DFT results

compound  symmetry  functional  result  experimental value
bridgmanite (MgSiO3)  Pnma  PBEsol  volume 8.2 Å³ per atom  volume 8.12 Å³/atom (diffraction)
tetragonal CoAuSn  I4/mmm  r2SCAN  ΔE$_f$ 0.17 eV per atom  -